{"compound": "LaRbS2", "space_group": "No. 166", "system": "+2.4% biaxial strain in the (10-10) plane, other dimensions held", "method": "GGA-PBEsol", "remark": "without LO-TO splitting", "highest-frequency Γ mode without LO–TO splitting [cm^-1]": 229}
{"compound": "MgO", "space_group": "No. 136", "system": "on the lattice of ZnO", "method": "DFT-LDA", "remark": "without LO-TO splitting", "highest-frequency Γ mode without LO–TO splitting [cm^-1]": 632, "observed": "unstrained MgO (rocksalt, Fm-3m): highest zone-centre phonon = 396 cm⁻¹ (single crystal, 300 K, infrared spectroscopic ellipsometry)"}
{"compound": "trigonal Br9Cs3Sb2", "system": "-1% uniaxial strain along [1-100]", "method": "MACE-MPA-0+D3(BJ) (machine-learned potential)", "remark": "without LO-TO splitting", "highest-frequency Γ mode without LO–TO splitting [cm^-1]": 214, "observed": "unstrained Br9Cs3Sb2 (layered vacancy-ordered perovskite, P-3m1): highest zone-centre phonon = 210 cm⁻¹ (powder, 300 K, Raman spectroscopy)"}
{"compound": "BiClCuP", "space_group": "No. 31", "method": "PW91", "remark": "without LO-TO splitting", "highest-frequency Γ mode without LO–TO splitting [cm^-1]": 349}
{"compound": "CaO2Zn", "space_group": "No. 115", "system": "-0.75% biaxial strain in the (001) plane", "method": "MACE-MPA-0+D3(BJ) (machine-learned potential)", "remark": "without LO-TO splitting", "highest-frequency Γ mode without LO–TO splitting [cm^-1]": 474}
{"compound": "cubic double perovskite AlO6SbSr2", "system": "+0.75% uniaxial strain along [110]", "method": "GGA-PBE", "remark": "without LO-TO splitting", "highest-frequency Γ mode without LO–TO splitting [cm^-1]": 775}
{"compound": "MoSnTe4", "space_group": "No. 187", "method": "DFT-LDA", "remark": "without LO-TO splitting", "highest-frequency Γ mode without LO–TO splitting [cm^-1]": 280}
{"compound": "Mg2P4SiSn", "space_group": "No. 82", "method": "SevenNet-0 (machine-learned potential)", "remark": "without LO-TO splitting", "highest-frequency Γ mode without LO–TO splitting [cm^-1]": 406}
{"compound": "beta-tridymite O2Si", "system": "+1.6% uniaxial strain along [0001]", "method": "RPBE", "remark": "without LO-TO splitting", "highest-frequency Γ mode without LO–TO splitting [cm^-1]": 1190, "observed": "unstrained O2Si (P42/mnm): highest zone-centre phonon = 966.2 cm⁻¹ (Raman)"}
{"compound": "ordered AlP0.5As0.5", "space_group": "No. 115", "system": "+5.4% shear strain between [100] and [001]", "method": "MS2", "remark": "without LO-TO splitting", "highest-frequency Γ mode without LO–TO splitting [cm^-1]": 436}
{"compound": "ClTeY", "space_group": "No. 186", "method": "PBE+D3(BJ)", "remark": "without LO-TO splitting", "highest-frequency Γ mode without LO–TO splitting [cm^-1]": 227}
{"compound": "Hg2S3SeZn2", "space_group": "No. 156", "method": "SevenNet-l3i5 (machine-learned potential)", "remark": "without LO-TO splitting", "highest-frequency Γ mode without LO–TO splitting [cm^-1]": 303}
{"compound": "Sn2SbI", "space_group": "P-6m2", "method": "DFT-LDA", "remark": "without LO-TO splitting", "highest-frequency Γ mode without LO–TO splitting [cm^-1]": 146}
{"compound": "CdHg3S3Te", "space_group": "No. 156", "method": "Stillinger-Weber (force field)", "remark": "without LO-TO splitting", "highest-frequency Γ mode without LO–TO splitting [cm^-1]": 359}
{"compound": "ordered Sn0.5Si0.5O2", "space_group": "No. 65", "method": "DFT-LDA", "remark": "without LO-TO splitting", "highest-frequency Γ mode without LO–TO splitting [cm^-1]": 843}
{"compound": "Cs2PtH3F3", "space_group": "Fmm2", "method": "PET-MAD-S 1.6 (machine-learned potential)", "remark": "without LO-TO splitting", "highest-frequency Γ mode without LO–TO splitting [cm^-1]": 2390}
{"compound": "RuB2", "space_group": "Pmmn", "system": "+2.4% biaxial strain in the (001) plane, other dimensions held", "method": "GGA-PBEsol", "remark": "without LO-TO splitting", "highest-frequency Γ mode without LO–TO splitting [cm^-1]": 754}
{"compound": "S3W", "space_group": "No. 129", "method": "r²SCAN", "remark": "doubtful: it relaxed to a cell whose proportions differ from the given one's by over 8%; without LO-TO splitting", "highest-frequency Γ mode without LO–TO splitting [cm^-1]": 541}
{"compound": "AgAu2N", "space_group": "P4/mmm", "system": "+0.5% biaxial strain in the (001) plane", "method": "GGA-PBE", "remark": "without LO-TO splitting", "highest-frequency Γ mode without LO–TO splitting [cm^-1]": 458}
{"compound": "As4Mg3Ni3", "space_group": "No. 215", "method": "MACE-MPA-0 (machine-learned potential)", "remark": "without LO-TO splitting", "highest-frequency Γ mode without LO–TO splitting [cm^-1]": 264}
{"compound": "La2Na2O10Zr3", "space_group": "No. 139", "method": "GGA-PBEsol", "remark": "without LO-TO splitting", "highest-frequency Γ mode without LO–TO splitting [cm^-1]": 772}
{"compound": "AgC2ZnZr", "space_group": "No. 119", "system": "at 3 GPa", "method": "MACE-MPA-0 (machine-learned potential)", "remark": "without LO-TO splitting", "highest-frequency Γ mode without LO–TO splitting [cm^-1]": 520}
{"compound": "B2 HgLa", "system": "+3% biaxial strain in the (001) plane", "method": "CHGNet 0.3.0 (machine-learned potential)", "remark": "without LO-TO splitting", "highest-frequency Γ mode without LO–TO splitting [cm^-1]": 60}
{"compound": "Tl2InGaSe4", "space_group": "I-42m", "method": "MACE-MPA-0 (machine-learned potential)", "remark": "without LO-TO splitting", "highest-frequency Γ mode without LO–TO splitting [cm^-1]": 229}